First-principles data

[r2SCAN meta-GGA] CrP4 (chromium tetraphosphide) [C2/c, no. 15]: volume = 15.6 Å^3/atom
[HSE06+D3] CdHgTeS [R3m, no. 160]: calculated VBM–CBM gap = 0.37 eV
[r2SCAN meta-GGA] hcp La [P63/mmc], no spin: volume = 38.0 Å^3/atom; vs experiment: La (Fm-3m): volume = 37.30 Å³/atom (diffraction)
[r²SCAN+U ΔSCF, scaled to measurement] Gd4CaO7 [P-1, no. 2]: predicted lowest Ce³⁺ 4f → 5d excitation energy = 2.69 eV